First-principles data

## AlHfRh (space group Pnma)
HSE06 results
remark: doubtful: it includes the strain energy of another functional's geometry
formation energy from the elements: -1.02 eV/atom

## AsNiSb (space group Pmn2₁), (100)-oriented surface, thickness t = 9.3 Å
PBEsol results
work function: 4.72 eV

## AlCu₄Ti₂W (space group P2₁/m)
HISS results
calculated band gap: 0.00 eV

## IrPdGe2 (space group Pmn21), (100) surface, 3.6 Å film
LDA results
remark: doubtful: it includes the strain energy of another functional's geometry
surface energy: 1.35 J/m^2

## LiNbO3-type MgO₃Ti
vdW-DF3-opt1 results
directional harmonic mean hole mass ⟨1/mh*⟩⁻¹: 1.904 m₀

## AgAlBaGe₂ (space group I4̄m2), neutral germanium on the aluminum site (Ge_Al), supercell of 25 atoms
AM05 results
average DOS within approximately ±0.4 eV of the Fermi level: 0.380 states/eV per atom

## AuGa₄La₂Rh₃ (space group P4̄m2), neutral rhodium vacancy defect (Vac_Rh) (4-fold site), 30-site supercell, all Δμ = 0 relative to the elemental phases
PBEsol results
formation enthalpy: 1.40 eV

## Cl₄IRb₅ (space group C2/m), (100)-oriented surface, thickness t = 13.6 Å
HSE06 results
surface energy: 0.22 J/m^2

## infinite-layer CuO₂Sr, substitutional barium on the strontium site (Ba_Sr), 1/8 substitution
SevenNet-0 (machine-learned potential) results
energy of substitution: 0.62 eV

## P₂S₆V (space group R3), free-standing 2D crystal, 2 layers thick
r2SCAN+D3(BJ) results
calculated band gap: 0.00 eV

## Mo₄SSe₆Te (space group P3m1), neutral tellurium self-interstitial (Teᵢ), 48-site supercell, all Δμ = 0 relative to the elemental phases
rVV10 results
remark: doubtful: the cells may differ in a second way, such as a distortion that only some of them made, so their differences needn't come from the stated change
formation enthalpy: 2.92 eV

## KNaNbO₆Ta (space group Pmmm)
RPA@r2SCAN results
remark: doubtful: the cell and its end members may not have kept one structure
E_mix (ref. KNaNb₂O₆ and KNaTa₂O₆, both P4/mmm): 4.146 meV/atom

## tetragonal Heusler FeRh₂Sn
r2SCAN results
cell parameter a: 4.133 Å
c-axis lattice parameter: 6.991 Å
experiment: a = 4.15, c = 6.91 Å

## Ir₄Ni₅ (space group I4/mmm), (110)-oriented surface, thickness t = 5.5 Å
r2SCAN+rVV10 results
calculated band gap: 0.00 eV

## Nb₂Te (space group C2/m)
HSE06 results
average DOS within approximately ±0.4 eV of the Fermi level: 0.453 states/eV per atom

## Ta5WRu6 (space group Immm)
HSE06 results
calculated band gap: 0.00 eV

## PtSe₆Sn₂ (space group C2/m), free-standing 2D crystal, 1-layer
HSE06 results
calculated band gap: 1.76 eV

## chalcopyrite ZnSnAs2 (space group I-42d), Pt substituting for Sn, 1 in 8
LDA results
remark: doubtful: it includes the strain energy of another functional's geometry
energy of substitution: 0.88 eV

## F₆MoV (space group R3̄)
HSE06 results
calculated band gap: 2.50 eV

## Cl₆In₂KY (space group R3), substitutional thallium on the indium site (Tl_In) (site 2 of 2), 1/6 substitution
BEEF-vdW results
calculated maximum bandgap in the neighbourhood of the Fermi energy: 3.968 eV
calculated gap between the highest occupied and lowest unoccupied levels: 3.968 eV

## Mo2V2S3Te5 (space group P3m1), Sb substituting for Mo (site 1 of 2), 1 in 6
r2SCAN+rVV10 results
average DOS within approximately ±0.4 eV of the Fermi level: 0.350 states/eV per atom
spin polarization ratio near the Fermi energy: 17.19 %
total spin magnetic moment of the cell: 6.386 Bohr magnetons
maximum atom-resolved spin moment: 1.310 Bohr magnetons

## CuPS (space group Pnma), (010) surface, 7.1 Å film
LDA results
conduction band minimum below the vacuum level: 5.33 eV

## Au₂MnSn₆ (space group Immm), (001)-oriented surface, thickness t = 14.3 Å
PBEsol results
net magnetic moment μ: 0.24 μB per atom

## rock salt NpS
MS-PBEl results
average DOS within approximately ±0.4 eV of the Fermi level: 2.817 states/eV per atom
spin polarization ratio near the Fermi energy: 81.53 %
maximum atom-resolved spin moment: 3.777 Bohr magnetons
experiment: ordered moment = 0.9 μB (for Np, 4.2 K)